Simulation summary

Q: What does DFT-PBEsol give for K2CdGeSe4 (I-42m)?
A: The elastic constant C13 is 9.79 GPa, the elastic constant C33 is 71.81 GPa, the elastic constant C44 is 8.47 GPa, the Poisson's ratio (Hill average) is 0.279, the longitudinal speed of sound in a polycrystal is 2.979 km/s and the transverse speed of sound in a polycrystal is 1.650 km/s.

Task: estimate the DFT (LDA) result for CaCdPH (P63mc).
Answer: hole mass (harmonic mean over directions) 0.533 m_e

Task: estimate the PBEsol+U result for GaVO4 (Cmcm).
Answer: hole mass (harmonic mean over directions) 1.756 m_e

Q: What does DD-PBE0 give for HgAlTlSnBr4 (Cm)?
A: The calculated band gap is 0.94 eV.

Task: estimate the vdW-DF-cx result for ordered CaCuSi0.5Ge0.5 (P-6m2) (remark: doubtful: it relaxed to a cell whose proportions differ from the given one's by over 8%).
Answer: lowest optical phonon at the zone centre (negative if imaginary) 82.11 cm⁻¹

Q: What does DFT-PBEsol give for In6P3As2Sb (P3m1)?
A: The volume is 27.8 Å³/atom.

Task: estimate the DFT-r2SCAN result for K2CdBr2Cl2 (C2/m) ((001) biaxial strain, ε = -0.75%).
Answer: energy relative to the unstrained cell 0.271 meV/atom and mean in-plane stress, positive in tension -0.189 GPa

Task: estimate the DFT-PBEsol result for ordered Ta0.5Nb0.5As0.25P0.75 (Pmm2).
Answer: formation energy -0.97 eV/atom

Task: estimate the HISS result for Zr2Mo3Ir (R-3m) ([11-20], [1-100] shear strain component = +1.5%).
Answer: density of states within about 0.2 eV of the Fermi level 0.576 states/eV per atom, energy relative to the unstrained cell 0.803 meV/atom and shear stress 0.972 GPa

Task: estimate the DFT-PBEsol result for La4Mg3Ga (R-3m) (at 3 gigapascals).
Answer: lowest optical phonon at the zone centre (negative if imaginary) 69.57 cm⁻¹

Task: estimate the PET-OMat-S (machine-learned potential) result for Zr2VRh (P4/mmm).
Answer: shear modulus (Hill average) 28.50 GPa, Young's modulus (Hill average) 78.93 GPa, elastic constant C11 134.3 GPa, elastic constant C12 90.50 GPa, elastic constant C13 101.8 GPa and elastic constant C33 197.1 GPa

Q: What does DFT-HSE06 give for cubic ZnO2 ((001) biaxial strain, ε = -4.5%)?
A: The calculated smallest direct gap is 4.495 eV.

Q: What does optB86b-vdW give for MnRh2Ti (Fm-3m) (on the lattice of MnRh2Ga)?
A: The calculated band gap is 0.00 eV.

Q: What does DFT-HSE06 give for ordered Ti3Al0.5Ga0.5C (Fm-3m)?
A: The density of states within about 0.4 eV of the Fermi level is 0.442 states/eV per atom.

In experiments on unstrained Cu3N (Pm-3m), the volume is 13.87 Å³/atom (diffraction).
Q: What does LAK give for Cu3N (Pm-3m) ((001) biaxial strain, ε = +0.75%)?
A: The volume is 14.6 Å³/atom.

Q: What does DFT-r2SCAN give for MgCd4Hg3Te8 (P3m1)?
A: The lowest optical phonon at the zone centre (negative if imaginary) is 12.77 cm⁻¹, the mean lattice thermal conductivity at 300 K is 1.386 W/(m K), the lattice thermal conductivity across the c axis at 300 K is 1.506 W/(m K), the lattice thermal conductivity along the c axis at 300 K is 1.145 W/(m K) and the mean lattice thermal conductivity at 300 K with a single isotope of each element is 1.396 W/(m K).

Q: What does MS0 give for Cd2SiGePSbAs2 (P1)?
A: The volume is 25.2 Å³/atom.

Q: What does PET-OMAD-S (machine-learned potential) give for MgSnSe2 (P-3m1)?
A: The formation energy is -0.79 eV/atom.

Q: What does DFT-PBEsol give for full-Heusler Co2FeAl ((001) biaxial strain, ε = -1%)?
A: The lowest optical phonon at the zone centre (negative if imaginary) is 249.3 cm⁻¹.

Task: estimate the optB88-vdW result for SrCaHgP2 (Cmc21).
Answer: calculated band gap 0.52 eV

Q: What does DFT-PBEsol give for Ca3Hf2ZrBi6 (C2/m)?
A: The formation energy is -0.53 eV/atom.

Task: estimate the WC result for Ge8SiC (Imm2).
Answer: calculated band gap 0.00 eV

Q: What does MACE-MPA-0 (machine-learned potential) give for LaAgZn2 (F-43m)?
A: The shear modulus (Hill average) is 5.20 GPa, the Young's modulus (Hill average) is 15.16 GPa, the elastic constant C11 is 76.44 GPa, the elastic constant C12 is 51.59 GPa, the elastic constant C44 is 2.63 GPa and the Poisson's ratio (Hill average) is 0.458.

As measured, Zn2GeO4 (R-3) has a band gap of 4.9 eV (300 K).
Q: What does DFT-HSE06 give for Zn2GeO4 (I-42m)?
A: The calculated band gap is 3.95 eV.